Co2Ga2Mn (#164) | PBE | largest atomic moment 2.89 μB | magnetisation 0.00 T | size of the spin polarisation at Fermi level 0.0 % | lead of parallel spins over the best other order -53 meV per magnetic atom
Al2IrTh6 (#87) | PBE | magnetic moment 0.00 μB per atom
VBr4 (vanadium tetrabromide) (#10) | r2SCAN+rVV10 | volume 27.5 Å³ per atom
LuNa2O4Tl (#10) | r2SCAN | formation energy -2.12 eV per atom
NaSr2LaTe4 (P2/m) | HSE06 | computed least direct gap 1.69 eV
AlGaHf (#74) | r2SCAN | density 9.11 g/cm³ | cohesive energy 4.75 eV/atom | states at Fermi level 0.21 per eV per atom
BaC4N4Zn (#13) | PET-MAD, harmonic (on a structure that the potential relaxed and DFT didn't) | lowest optical phonon at Γ (negative if imaginary) by a learned potential 20 cm⁻¹ | highest phonon at Γ without the LO shift by a learned potential 2165 cm⁻¹ | lowest phonon among the waves that double the cell (negative if imaginary) by a learned potential -31 cm⁻¹ | most imaginary phonon (negative, or 0 if there is none) by a learned potential -31 cm⁻¹ | top of the phonon spectrum by a learned potential 2165 cm⁻¹
H10Mg3Sr2 (#12) | a fit to the RPA's screening (on r2SCAN's bands) | inverse range of the screening 1.21 Å⁻¹
CuMn2F6 (P2) | r2SCAN+U | largest atomic moment 4.22 μB | magnetisation 0.42 T | lead of parallel spins over the best other order -53 meV per magnetic atom
InPt2Y (#194) | HSE06 | volume 20.2 Å³ per atom
B2Rh5Sc3 (#127) | r2SCAN | bulk modulus 189 GPa
Ni2F7 (I4/mmm) | r2SCAN | magnetic moment 0.11 μB per atom
Co3Fe (#123) | r2SCAN | magnetic moment 2.16 μB per atom
Eu2F2S (#164) | r2SCAN+rVV10 | volume 19.6 Å³ per atom
F6MgNi2 (#136) | r2SCAN+rVV10 | density 4.34 g/cm³ | energy above competing phases 4 meV/atom | cohesive energy 4.69 eV/atom
Tl2BeCl4 (I-42m) | r2SCAN+rVV10 | formation energy -1.41 eV per atom
RbTaSe3 (P63mc) | r2SCAN+rVV10 | volume 28.5 Å³ per atom
AuSeTl (#194) | r2SCAN+rVV10 | density 10.36 g/cm³ | cohesive energy 3.16 eV/atom | states at Fermi level 0.048 per eV per atom
LaRuSi (#129) | PBE | volume 21.6 Å³ per atom; vs lab value: volume 20.92 Å³/atom (diffraction)
CoLi4O5 (#12) | r2SCAN+U | energy above competing phases 42 meV/atom
F5INaRu (#2) | r2SCAN+rVV10 | largest atomic moment 1.25 μB | magnetisation 0.00 T | lead of parallel spins over the best other order -24 meV per magnetic atom
BeEu2Si2Zn (#187) | r2SCAN | shear modulus 52.1 GPa | Young's modulus 122 GPa
Mg2N5S2Sm3 (#99) | r2SCAN+rVV10 | formation energy -1.45 eV per atom
Cu3NaSe2 (#129) | HSE06 | volume 17.9 Å³ per atom
Br6CaCs2Y (#160) | HSE06 | computed band gap 1.07 eV
cubic potassium hexabromopalladate(IV) | G₀W₀@r2SCAN (with r2SCAN's spin-orbit coupling added) | computed least direct gap by G0W0 with spin-orbit coupling 2.05 eV | computed excess of the least direct gap over the band gap by G0W0 with spin-orbit coupling 0.10 eV
Cl7F2Fe2K3 (#8) | r2SCAN+U+rVV10 | formation energy -1.86 eV per atom
BaCoN (#194), double counting: following, kelvin: 600 | PBEsol+DMFT at 600 K, paramagnetic | paramagnet's gap by DMFT 0.0 eV | paramagnet's largest lasting local moment along one axis by DMFT 0.8 μB | largest instantaneous local moment along one axis by DMFT 1.65 μB
epsilon-VO(PO4) (Cc) | r2SCAN | density 3.29 g/cm³ | energy above competing phases -74 meV/atom | cohesive energy 5.61 eV/atom
KFeO2 (Pbca) | r2SCAN+U | density 3.37 g/cm³ | energy above competing phases -57 meV/atom
barite-type cesium perchlorate | r2SCAN | volume 19.4 Å³ per atom; vs lab value: CsClO4 (F-43m): volume 21.01 Å³/atom (diffraction)
Ca2N3V (#36) | PBE | computed least direct gap 1.93 eV